Computed values

monoclinic Nb₆C₅ / DFT (PBE) / volume: 12.2 Å³ per atom; vs measured: volume = 12.00 Å³/atom (diffraction)